RuBi4Br2 (I4/m)
functional: vdW-DF-cx
remark: doubtful: the cell's symmetry or starting geometry may have kept it from a lower structure
conduction-band effective mass: 0.58 m_e

MnFeCo2Ge2 (Pmc21)
functional: PBEsol
magnetization M: 0.99 Bohr magnetons per atom

LiY2RuO6 (P21/c), keeping the LiLa2RuO6 lattice
functional: r2SCAN
magnetization M: 0.30 Bohr magnetons per atom

TaWN2 (P-6m2), -3.6% (0001) biaxial strain
functional: PET-OMat-S (machine-learned potential)
wavenumber of the lowest-lying optical phonon at the Brillouin zone centre (negative if imaginary): 121.5 1/cm

ZnCu2O3 (Cmmm)
functional: MACE-MPA-0 (machine-learned potential)
remark: without LO-TO splitting
ω_max(Γ): 606 1/cm

YFeIrSi2 (I-4m2), +1% (001) biaxial strain
functional: HSE06
computed electronic band gap: 0.00 eV

MoIrCo (P21/m)
functional: PBEsol
density of states within about 0.2 eV of the Fermi energy: 0.888 states/eV per atom

In2GaAlO6 (Cm), +1% (010) biaxial strain
functional: PBEsol
conduction-band effective mass: 0.22 m_e

BaPtIrGe2 (I-4m2)
functional: MS0
volume per atom: 21.4 Å^3/atom

Cd2Zn3Te2O3 (P1)
functional: PBEsol
shear modulus (VRH average): 17.36 GPa
E_VRH: 48.54 GPa
Poisson's ratio (Voigt–Reuss–Hill average): 0.398
isotropic aggregate VP: 3.963 km/s
isotropic aggregate VS: 1.629 km/s
Debye characteristic temperature from elastic data: 207.9 K

CaHF (Pmmn)
functional: evGW0@PBEsol
computed electronic band gap: 5.48 eV

Hf2Ti2BiSb (I4mm)
functional: HSE06
bulk modulus K: 123 GPa

beta′-TaRu, -1% (100) biaxial strain
functional: PBEsol
computed electronic band gap: 0.00 eV

TaZnAl2 (I-4m2)
functional: SevenNet-l3i5 (machine-learned potential)
Debye characteristic temperature from elastic data: 287.6 K

Cu4Zn2SiGeS8 (C2)
functional: r2SCAN
computed electronic band gap: 1.26 eV

C4H8N2O3 (P21), at a pressure of 3 GPa
functional: rVV10
computed minimum direct energy gap: 4.285 eV

C3ClN (P21/m), at 1.5 GPa
functional: rev-vdW-DF2
volume per atom: 15.4 Å^3/atom

barium magnesium fluoride (Cmcm), +2% strain applied along the [010] axis
functional: LDA
conduction-band effective mass: 0.50 m_e

TiMoRu2 (P4/mmm)
functional: PBEsol
remark: doubtful: the average over energy may be far from the value at the Fermi level itself, and can even change the other way
density of states within about 0.2 eV of the Fermi energy: 0.749 states/eV per atom

Li4FeAs2 (Immm)
functional: PBEsol
remark: doubtful
largest single-site spin moment (m_max): 2.740 Bohr magnetons

CoNi5 (Amm2)
functional: EAM (force field)
wavenumber of the lowest-lying optical phonon at the Brillouin zone centre (negative if imaginary): 121.0 1/cm

BaCaTi2O6 (Pmm2), -2.4% (100) biaxial strain
functional: GW (G₀W₀@r2SCAN)
computed minimum direct energy gap: 3.676 eV

Ta4SnC2As (P-6m2)
functional: r2SCAN+SOC
E_form: -0.54 eV/atom

Co4Au5 (I4/mmm)
functional: EAM (force field)
remark: doubtful: it relaxed to a cell whose proportions differ from the given one's by over 8%
wavenumber of the lowest-lying optical phonon at the Brillouin zone centre (negative if imaginary): 71.94 1/cm

hafnium nitride (P63/mmc), P63/mmc symmetry prior to optimization
functional: PBEsol
bulk modulus K: 285 GPa
observed: HfN (Fm-3m): bulk modulus 260 GPa

Al2SSeTe (Cm), on the lattice of Ga2SSeTe
functional: evGW0@r2SCAN
computed minimum direct energy gap: 2.705 eV

ScGeBiTe4, sheet, +1.5% equibiaxial in-plane strain
functional: HSEsol
remark: doubtful
ionization potential: 6.29 eV

MgZn2O3 (P3m1), +2.4% uniaxial deformation along [11-20], cell otherwise fixed
functional: GW (G₀W₀@r2SCAN)
computed minimum direct energy gap: 2.940 eV
observed: MgZn2O3 (alloy, P63mc): band gap 3.99 eV (film, optical transmission)

ZnAl2SiN4 (I-42m), keeping the ZnAl2GeN4 lattice
functional: PET-MAD-S 1.6 (machine-learned potential)
C44: 174.7 GPa
Poisson's ratio (Voigt–Reuss–Hill average): 0.200
isotropic aggregate VP: 9.241 km/s
isotropic aggregate VS: 5.657 km/s
Debye characteristic temperature from elastic data: 839.6 K

La3Cr2N6 (I4/mmm), AFM, alternating (100) planes
functional: MS-PBEl
magnetization M: 0.00 Bohr magnetons per atom

trirutile magnesium tantalate, -3% (001) biaxial strain
functional: LDA
hole effective mass (harmonic mean over directions): 1.743 m_e

Pt3Pd4Ge4 (P3m1)
functional: PBEsol
volume per atom: 16.2 Å^3/atom